r2SCAN gives VTc (space group Fd-3m, #227) an E_form of -0.28 eV/atom.
r2SCAN predicts that RbCoZnP2 (space group I-4m2) has a ρ of 4.25 g/cc, an E_coh of 3.09 eV/atom and a DOS at EF of 0.445 per eV per atom.
HSE06 gives LaZn3As3 (space group P63/mmc) a calculated band gap Eg of 0.57 eV.
r2SCAN+U gives Fe8Si3O16 (space group P1, #1) an E_form of -2.06 eV/atom.
r2SCAN gives Zr2CuSb3 (space group P-4m2) a bulk modulus of 98 GPa.
PBEsol predicts that BaLaCu2O5 (space group P4/mmm, #123) has a ρ of 6.95 g/cc and a DOS at EF of 0.50 per eV per atom.
HSE06 predicts that KLaW2O8 (potassium lanthanum tungstate) (space group P4/nnc, #126) has a V/N of 16.1 Å³ per atom.
r2SCAN predicts that YVGe (space group P4/nmm, #129) has an E_form of -0.65 eV/atom.
PBE gives Pt2Ga (space group Pnma) a magnetization M of 0.00 Bohr magnetons per atom.
PBE predicts that Ca2PH (space group Fd-3m, #227) has a calculated smallest direct gap of 0.97 eV.
r2SCAN+U gives CuFeOF3 (space group C2, #5) a V/N of 11.2 Å³ per atom.
r2SCAN predicts that Ag5Fe3Al2S10 (space group Pm, #6) has a largest local moment of 3.45 μ_B, a saturation magnetization of 0.00 T and an energetic preference for ferromagnetism over the lowest-lying alternative ordering of -380 meV per magnetic atom.
HSE06 gives Lu2HgF8 (space group Cm, #8) a calculated band gap Eg of 5.35 eV.
a test of r2SCAN+U's magnetic order (no splitting calculated) gives MnScF6 (space group C2/c) an average altermagnetic splitting ⟨ΔE⟩ from HSE06 of 0.000 eV.
r2SCAN predicts that Zn2P2S6 (zinc phosphorus trisulfide) (space group C2/m, #12) has a ρ of 3.08 g/cc, an energy relative to the most stable decomposition products of 11 meV/atom and an E_coh of 3.27 eV/atom. In experiments on it, the density is 3.207 g/cm³ (monoclinic, calculated from lattice parameters, X-ray).
r2SCAN predicts that MgCoGe (space group P4/nmm) has a ρ of 5.69 g/cc, an energy relative to the most stable decomposition products of -1 meV/atom, an E_coh of 3.65 eV/atom and a DOS at EF of 0.41 per eV per atom.
r2SCANh gives Fe2O(AsO4) (space group C2/c, #15) an electronic band gap (r2SCANh hybrid meta-GGA) of 0.70 eV.
HSE06 predicts that Cs2AgPdBr5 (space group P4/mmm, #123) has a calculated band gap Eg of 1.04 eV.
r2SCAN gives LaVO2N (space group Pna21) an E_form of -2.64 eV/atom.
PBE gives LuCuS2 (space group P21/c, #14) a V/N of 18.1 Å³ per atom. In experiments on LuCuS2 (Pnma), the volume is 20.06 Å³/atom (diffraction).
r2SCAN+rVV10 predicts that cubic inverse perovskite Ba3SnN has a ρ of 5.44 g/cc, an energy relative to the most stable decomposition products of 66 meV/atom, an E_coh of 3.71 eV/atom and a DOS at EF of 1.19 per eV per atom.
r2SCAN predicts that CmCuPO (space group P4/nmm, #129) has a largest local moment of 6.29 μ_B, a saturation magnetization of 0.00 T, a magnitude of the spin polarization at the Fermi level of 0.0 % and an energetic preference for ferromagnetism over the lowest-lying alternative ordering of -28 meV per magnetic atom.
r2SCAN+rVV10 gives CsAu (space group Fm-3m) a magnetization M of 0.00 Bohr magnetons per atom.
r2SCAN+rVV10 predicts that KIrSe2 (space group R-3m, #166) has a calculated band gap Eg of 1.23 eV.